First-principles data

## rutile RuO₂, -0.75% biaxial strain in the (001) plane
r2SCAN results
N(E) within ~0.2 eV of EF: 0.494 states/eV per atom
strain energy per atom: 1.644 meV atom⁻¹
avg. in-plane stress (+ = tension): -3.443 GPa

## Ta4GeSi (space group I422)
r²SCAN+rVV10 results
V/N: 16.3 Å3/atom

## Ag₂Pb₂Se₃ (space group C2/m)
r²SCAN+SOC results
remark: doubtful: the gap is so narrow that the bands may be inverted
hole eff. mass (directional harmonic avg.): 0.380 mₑ

## Ga₅P₂As₃ (space group I4̄m2)
r²SCAN-L results
formation enthalpy: -0.44 eV atom⁻¹

## Y₅InN₆ (space group P2/m), +1.6% biaxial strain in the (010) plane
r2SCAN results
V/N: 14.7 Å3/atom

## TaCuGaAl (space group Pmmm)
PBEsol results
compression modulus: 159 GPa

## ZrOSe (space group P4/nmm), on the lattice of ZrOS
HSE06 results
calculated Eg^dir: 0.933 eV

## AgBSe₂ (space group C2/m)
PBEsol results
formation enthalpy: -0.07 eV atom⁻¹

## Nb₃Al₅ (space group Pmmm)
TM results
N(E) within ~0.2 eV of EF: 0.538 states/eV per atom

## InAlP₂ (space group I4̄2d), -3% biaxial strain in the (001) plane
r2SCAN results
remark: without LO-TO splitting
ω_max(Γ): 460 cm^-1

## MgCd₄Te₃S₂ (space group Cm)
LDA results
remark: doubtful: it includes the strain energy of another functional's geometry
energy relative to the composition-weighted average of MgCd₄Te₅ and MgCd₄S₅ in their Imm2 forms: 34.63 meV atom⁻¹

## cotunnite HfO₂, +1.2% biaxial strain in the (001) plane
RS-DDH results
calculated band gap: 5.19 eV
experiment: unstrained HfO2 (monoclinic, P21/c): band gap 5.54 eV (single crystal, optical measurement quoted from earlier work)

## ZrZnSn (space group P6₃/mmc)
HSE06 results
N(E) within ~0.2 eV of EF: 0.677 states/eV per atom

## Pt2GeSi (space group Pmn21)
AM05 results
N(E) within ~0.4 eV of EF: 0.255 states/eV per atom

## BiGaO₂S (space group P4mm)
SevenNet-l3i5 (machine-learned potential) results
formation enthalpy: -1.21 eV atom⁻¹

## NiCuSb2 (space group P-3m1), -1% biaxial strain in the (11-20) plane
SCAN+rVV10 results
V/N: 17.6 Å3/atom
experiment: unstrained NiCuSb2 (P-3m1): volume 18.26 Å³/atom (diffraction)